* ZrLiNaSe3 in #12, +1.6% (001) biaxial strain: HSE06 theoretical electronic band gap 2.01 eV
* GaAlMg3Se6 in #160: HISS+SOC theoretical electronic band gap 0.72 eV
* AlIn4P3As2 in #160: HSE06 theoretical electronic band gap 1.15 eV
* strontium hexafluorogermanate in #148: HSEsol+SOC theoretical electronic band gap 8.90 eV
* BiAsTe3 in #8: M05-2X theoretical electronic band gap 2.55 eV
* CuIrLa in #74: HSE06 theoretical electronic band gap 0.00 eV
* AgScSe2 in #160: HLE17 theoretical electronic band gap 1.36 eV
* ordered W0.5Mo0.5Pt2 in #123, uniaxially strained by +2.4% along [001]: HSE06 theoretical electronic band gap 0.00 eV
* HgCd2Mg3Te6 in #156: LDA theoretical electronic band gap 0.46 eV
* SrBaGe2O6 in #225: HLE17 theoretical electronic band gap 0.00 eV
* Sr3Se2Te in #164: PBEsol+D3 theoretical electronic band gap 1.58 eV
* rock-salt strontium oxide in #225: M05 theoretical electronic band gap 6.06 eV [experiment: band gap 5.9 eV (rock-salt)]
* HfK2F4Cl2 in #12: vdW-DF3-opt1 theoretical electronic band gap 5.69 eV
* SnHfS2Se2 in #164: GW (G0W0@PBE) theoretical electronic band gap 0.79 eV
* AgCd in #129, at the lattice parameters of AuAg: HSE06 theoretical electronic band gap 0.00 eV [experiment: unstrained AgCd (Pm-3m): band gap 0 eV (metallic, no gap)]
* β-HfBaP2O8: PBEsol theoretical electronic band gap 4.44 eV
* NaIrSe2 in P-3m1: HSE06 theoretical electronic band gap 1.80 eV
* chalcopyrite magnesium silicon nitride: LDA theoretical electronic band gap 3.36 eV [experiment: MgSiN2 (wurtzite-type superstructure, orthorhombic, Pna21): band gap 5.6 eV (powder, X-ray absorption and emission spectroscopy)]
* Y2CN2O2 in #164, -1.5% (0001) biaxial strain: HSE06 theoretical electronic band gap 5.25 eV
* SnZr2AsTe2 in #115: HSE06+D3(BJ) theoretical electronic band gap 0.00 eV
* MgNb2Sc in #123: BEEF-vdW theoretical electronic band gap 0.00 eV
* V2Ni in Fmmm: HSEsol theoretical electronic band gap 0.00 eV
* BaCuO4 in P-1: LC-ωPBE theoretical electronic band gap 7.84 eV
* Zn2MgS3 in #119, under +0.75% shear between [001] and [110]: MS0 (remark: doubtful: the cell isn't fully relaxed) theoretical electronic band gap 3.15 eV
* scheelite-type scandium vanadate, (110) biaxial strain, ε∥ = +2%, ε⊥ = 0: r2SCAN theoretical electronic band gap 2.71 eV [experiment: unstrained ScVO4 (I41/amd): optical gap 3.49 eV (77 K, lowest band of the luminescence excitation spectrum)]
* Be2FrBO3F2 in #155, +2% (0001) biaxial strain: DD-r²SCANH theoretical electronic band gap 10.03 eV
* NaCdIrH6 in F-43m, on the lattice of NaMgIrH6: RS-DDH theoretical electronic band gap 4.99 eV
* K2Au2Se3S in Amm2: HSE06 theoretical electronic band gap 1.74 eV
* SnSi2 in #119: HSE06 theoretical electronic band gap 0.81 eV
* Ba4CuAu in P2/m: HSEsol+SOC theoretical electronic band gap 0.00 eV
* Al3B2As5 in #160, at the lattice parameters of Al3B2P5: HSE06 theoretical electronic band gap 1.15 eV
* AuNa4HCl2 in #10: LDA (VWN) theoretical electronic band gap 2.09 eV